Task: estimate the WC result for KRb3Li4Te4 [I4mm, #107] (under biaxial strain of -1% in the (001) plane).
Answer: calculated smallest direct gap 2.381 eV

Task: estimate the TASK result for C18H10Cl2 [P-1, #2].
Answer: calculated smallest direct gap 1.541 eV

Task: estimate the DFT-HSE06 result for Pb5HgSe6 [C2/m, #12].
Answer: calculated smallest direct gap 1.243 eV

Task: estimate the N12-SX result for stannite Cu2HgSnS4 (biaxially strained by -3% in the (001) plane, cell otherwise fixed).
Answer: calculated smallest direct gap 0.942 eV
Measurements on unstrained Cu2HgSnS4 (I-42m) find a band gap of 0.9 eV (powder, diffuse reflectance).